Simulation summary

Compound; Space group; Case; experiment; Functional; Remark; Result
InGaSSe; No. 187; -; -; rVV10; doubtful: it includes the strain energy of another functional's geometry; formation energy -0.56 eV/atom
Si₃TiO₈; No. 215; -; -; PBE0; -; calculated band gap Eg 4.90 eV
ordered Hf₀.₇₅Ti₀.₂₅N; No. 221; -; -; PET-OMAD-S (machine-learned potential); -; volume per atom 10.9 A^3/atom
In2Ga2AlAs5; C2; -; -; r²SCAN+D3(BJ); doubtful: it includes the strain energy of another functional's geometry; energy relative to the Imm2 ordering with 40% unlike pairs -1.155 meV per atom
LiAgGa₂; No. 10; -; -; GGA-PBEsol; -; volume per atom 15.7 A^3/atom
ThSbTe; No. 129; +2% biaxial strain in the (100) plane; -; GGA-PBEsol; -; "E_strained − E_unstrained 5.828 meV per atom; mean in-plane stress σ∥ (positive = tensile) 1.720 GPa"
LaYPt₄Ga₄; No. 99; -2% biaxial strain in the (001) plane; -; r²SCAN; -; "E_strained − E_unstrained 4.816 meV per atom; mean in-plane stress σ∥ (positive = tensile) -2.415 GPa"
MgSnO₂; No. 99; at 2 GPa; -; PBEsol+D3; -; harmonic average of the effective mass of holes over crystal directions 0.602 mₑ
In₂GaAlSb₄; No. 6; -; -; PET-OMAD-S (machine-learned potential); -; formation energy -0.09 eV/atom
RuAl₃; No. 187; -; -; PET-OMat-S (machine-learned potential); -; volume per atom 15.4 A^3/atom
ordered Sc₀.₅Al₀.₅N; No. 8; -; -; GGA-PBE; -; calculated band gap Eg 3.20 eV
Pb3SiC2; P3m1; -; -; rVV10; -; D(E) averaged from about 0.2 eV below to about 0.2 eV above EF 0.345 states/eV per atom
MgTi₂CrO₆; No. 1; -; -; PBE+U; -; highest spin moment of any atom 3.650 Bohr magnetons
ordered Mg₀.₇₅Zn₀.₂₅O; No. 123; -; -; PBE+D3(BJ); -; relative total energy (P3m1 phase taken as zero) -88.17 meV per atom
GaLuO₃; No. 44; -; -; r²SCAN; -; CBM effective mass 0.34 mₑ
ordered Cd₀.₅Zn₀.₅Te; No. 115; -; -; GGA-PBE; -; "unit cell dimension a 4.511 Å; lattice constant c 6.440 Å; mass per unit volume 5.487 g/cm^3; average nearest-neighbor distance 2.736 Å"
In3GaSe3S; P3m1; -; -; PET-OMAD-S+D3(BJ) (machine-learned potential); -; formation energy -0.47 eV/atom
WReS4; P-6m2; -; -; PET-MAD-S 1.6 (machine-learned potential); doubtful: it includes the strain energy of another functional's geometry; formation energy -0.64 eV/atom
MnCd₂Zn₃O₆; No. 156; -; -; PET-OMat-S (machine-learned potential); -; lowest ω_opt(Γ) (< 0 if imaginary) 36.49 1/cm
GeSi3O8; C2/m; -0.5% biaxial strain in the (100) plane; -; HSE06@PBE; -; calculated band gap Eg 6.02 eV
AgAuBi2; Immm; -; -; MACE-MPA-0 (machine-learned potential); -; "VRH shear modulus G 11.39 GPa; E_VRH 31.88 GPa; Poisson's ratio (Hill) 0.399; longitudinal wave velocity of the polycrystalline aggregate 2.443 km s⁻¹; transverse sound velocity vt of the polycrystalline aggregate 1.001 km s⁻¹; Debye temperature (elastic) 113.3 K"
ordered W₀.₅Mo₀.₅S₂; No. 6; +2.25% biaxial strain in the (001) plane; -; DFT-LDA; -; harmonic average of the effective mass of holes over crystal directions 0.583 mₑ
InAlPSb; Pmm2; -2% uniaxial strain along [001]; -; GGA-PBEsol; -; lowest ω_opt(Γ) (< 0 if imaginary) 60.96 1/cm
SrBiSe₂F; -; two-dimensional (2D) nanosheet; -; HSE06@PBE; -; calculated band gap Eg 0.98 eV
Ba2TiSnO6; Pmm2; +1.2% biaxial strain in the (100) plane; -; GLLB-SC; -; calculated band gap Eg 3.48 eV
Mg₂YPO₆; No. 9; -; -; r²SCAN+rVV10; doubtful; harmonic average of the effective mass of holes over crystal directions 5.172 mₑ
ordered CdS₀.₆Se₀.₄; No. 160; +2% biaxial strain in the (0001) plane; -; r²SCAN; -; lowest ω_opt(Γ) (< 0 if imaginary) 26.27 1/cm
CoZnO₂; No. 166; started as C2/m; -; DFT-LDA; -; magnetic moment 0.75 Bohr magnetons per atom
Li4GeO4; P-1; -; -; DFT-LDA; -; calculated band gap Eg 3.98 eV
ordered HgSe₀.₅Te₀.₅; No. 166; at 1.5 GPa; -; r²SCAN; -; "D(E) averaged from about 0.2 eV below to about 0.2 eV above EF 0.554 states/eV per atom; mean Fermi speed 6.077 10⁵ m/s"
NiFe; No. 25; -; NiFe (P4/mmm): volume 11.49 Å³/atom (diffraction); DFT-LDA; -; volume per atom 10.4 A^3/atom
CuAl₃; No. 123; -; -; GGA-PBE; doubtful: it includes the strain energy of another functional's geometry; relative total energy (P3̄m1 phase taken as zero) -68.06 meV per atom